Ba2SrSn3O9 [Cmmm] by SevenNet-0 (machine-learned potential) → mean atomic volume 14.4 Å³ per atom
AlPS2Se2 [P1] by HSE06 hybrid DFT → mean atomic volume 25.1 Å³ per atom
V2CoIrSi2 [P-4m2], -1% uniaxial strain along [110] by PET-MAD-S 1.6 (machine-learned potential) → mean atomic volume 14.3 Å³ per atom
PtNi6Au [P4/mmm], -0.75% biaxial strain in the (001) plane by EAM (force field) → mean atomic volume 11.8 Å³ per atom
Y5Se4S [I4/mmm] by DFT (PBEsol) → mean atomic volume 22.5 Å³ per atom
FeCo8 [I4/mmm], +1% uniaxial strain along [110] by DFT (PBEsol) → mean atomic volume 10.5 Å³ per atom
C3Si [Pmma] by MACE-MPA-0 (machine-learned potential) (remark: doubtful: it relaxed to a cell whose proportions differ from the given one's by over 8%) → mean atomic volume 8.1 Å³ per atom
Co4Cu [R-3m] by MACE-MPA-0 (machine-learned potential) → mean atomic volume 11.1 Å³ per atom
Ru3PtNi2 [P3m1] by DFT-LDA → mean atomic volume 12.6 Å³ per atom
C18H8N4O2 [C2/m], at 0.5 GPa by SevenNet-0+D3(BJ) (machine-learned potential) → mean atomic volume 9.1 Å³ per atom; vs lab value: C18H8N4O2 (C2/m) at ambient pressure: volume = 10.04 Å³/atom (296 K, diffraction)
Au2ZnSiS2Te2 [C2] by DFT (PBEsol) → mean atomic volume 24.0 Å³ per atom
KTlCl2 [R-3m] by DFT (PBEsol) → mean atomic volume 31.2 Å³ per atom
Hf2CSe MAX phase, +1.6% biaxial strain in the (0001) plane by r2SCAN meta-GGA → mean atomic volume 16.1 Å³ per atom
Li2SiWO6 [R3] by r2SCAN meta-GGA → mean atomic volume 9.7 Å³ per atom
Cu4PbSiS4Se2 [Cm], -1.2% biaxial strain in the (001) plane by r2SCAN meta-GGA → mean atomic volume 20.0 Å³ per atom
Nb4AlGeC2 [P-6m2] by HSE06 hybrid DFT → mean atomic volume 14.3 Å³ per atom